compound; symmetry; functional; remark; calculated E_gap [eV]; experimental value
ZnCd3Te4; P-43m; HSE06 hybrid DFT; -; 1.70; -
SrSbF5; Pbcm; HSE06 hybrid DFT; -; 6.17; -
RhBiTe; P2_13; HSEsol; -; 0.41; -
KSrBP2O8; Cc; HSE06 hybrid DFT; -; 7.25; -
Mn4SrO8; C2/m; HSE06 hybrid DFT; -; 2.59; -
SnMnMgO4; Imma; r2SCAN+U; -; 1.99; -
Ba5Nb2O11; C2/c; HSE06 hybrid DFT; -; 4.24; -
La4Sb2O9; P1; r2SCANh; -; 3.41; -
WNb4Se10; R3m; HSE06 hybrid DFT; -; 0.00; -
SrGd2Se4; I-42d; HSE06 hybrid DFT; -; 2.57; -
NiMg6Te2; P-62m; r2SCAN+rVV10; -; 0.00; -
α-V2Sr2O7; P-1; an optimally tuned hybrid with spin-orbit coupling; -; 5.96; band gap = 2.97 eV (powder, UV-visible absorption edge)
Nb3KO8; P2_1/c; HSEsol; -; 4.52; Nb3KO8 (Cmcm): optical gap = 3.06 eV (solid-state synthesis, photocatalyst powder)
La2CuGa; Amm2; r2SCAN meta-GGA; -; 0.00; -
Ca2Sb2O7; Imma; r2SCAN meta-GGA; -; 2.69; band gap = 3.6 eV (powder)
Al2GaN3; Cm; r2SCAN meta-GGA; -; 3.89; Al2GaN3 (alloy, P63mc): band gap = 4.87 eV (film, optical transmittance and reflectance)
rutile TiO2; P42/mnm; DD-r2SCANH; -; 3.45; band gap = 3.0 eV (rutile, bulk)
K2SiAs2; Ibam; HSE06 hybrid DFT; -; 1.70; -
Y3P2Te; P-3m1; r2SCAN meta-GGA; -; 0.00; -
baddeleyite-type TaON; -; DD-r2SCANH with spin-orbit coupling; -; 3.22; band gap = 2.4 eV (powder, metal-loaded photocatalyst)
Sr3Ge2O7; I4/mmm; r2SCANh; -; 3.33; -
Sr2Au3Zn2; Cmcm; revTPSS; -; 0.00; -
Sn7Ti3O20; Cmmm; HSE06 hybrid DFT; -; 3.70; -
Ta2ThO7; C2/m; HSE06 hybrid DFT; -; 4.29; -
ZnMgO2; Pmc2_1; an optimally tuned hybrid with spin-orbit coupling; -; 5.05; Mg0.5Zn0.5O (alloy): band gap = 4.5 eV (film)
CsICl2; R-3m; HSE06 hybrid DFT; -; 3.20; -
LuPaO4; P4/mmm; HSE06 hybrid DFT; -; 3.98; -
Rb2BaO2; Pbcn; HSE06 hybrid DFT; -; 2.62; -
TbRbO2; R-3m; r2SCANh; 4f levels left out; 4.85; -
CsP3O8; P-3; HSE06 hybrid DFT; -; 7.29; -
Sn2MgO3; Cmcm; HSE06+D3; -; 1.12; -
BeSiSbP; Cc; r2SCAN meta-GGA; -; 0.96; -